## SiS2 in P2_1/c, free-standing 2D crystal, 3 layers
HSE results
calculated band-gap energy: 4.18 eV

## GeSi3C3Sn in P3m1, (11-20) face, 8.3 Å film
LDA results
mean nearest-neighbour distance: 1.934 angstrom
film thickness measured between the outermost atomic centers: 8.622 angstrom
minimum nearest-neighbour distance: 1.742 angstrom

## wurtzite GaN in P6_3mc, neutral missing gallium atom, 36-atom cell
GGA-PBE results
remark: doubtful
net spin magnetisation per cell: 3 μ_B

## ZrTiSi2 in Pmn2_1, (100) face, 7.5 Å film
LDA results
remark: doubtful: it includes the strain energy of another functional's geometry
surface energy: 2.18 J m-2

## CdZnS2 in P3m1, (11-20) face, 5.9 Å film
PBE+D4 results
calculated smallest direct gap: 2.365 eV

## Ga3Al3As5Sb in P3m1, neutral missing arsenic atom (site 2 of 5), 36-atom cell, from the pure elements
PET-OMat-S (machine-learned potential) results
energy of formation: 3.60 eV

## Ga4Al4P7As in P3m1
GGA-PBEsol results
calculated largest gap near E_F: 1.063 eV
calculated energy gap between occupied and unoccupied states: 1.063 eV

## ZrS2 in P-3m1, free-standing 2D crystal, 2 layers
HSE06@PBE results
calculated smallest direct gap: 2.828 eV

## γ-InSe in R3m, free-standing 2D crystal, 3 layers
HSE06@PBE results
calculated band-gap energy: 1.33 eV
measured: InSe (R3m): band gap = 1.39 eV (nanostructure, 7 layers, 300 K, Photoluminescence)

## SrCaTi2O6 in I-42m
GGA-PBEsol results
unit cell dimension a: 5.407 angstrom
c: 7.809 angstrom
ρ: 4.646 g/cm3
mean nearest-neighbour distance: 2.057 angstrom
minimum nearest-neighbour distance: 1.949 angstrom

## HfZrN2 in P4/mmm, neutral missing nitrogen atom (next to 4 Hf and 2 Zr), 32-atom cell, from the pure elements
GGA-PBE results
energy of formation: 3.15 eV

## zinc-blende GaBi, (110) face, 13.4 Å film
PBE+D3(BJ) results
remark: doubtful
mean density of states in a window of roughly ±0.2 eV centred on E_F: 0.050 states/eV per atom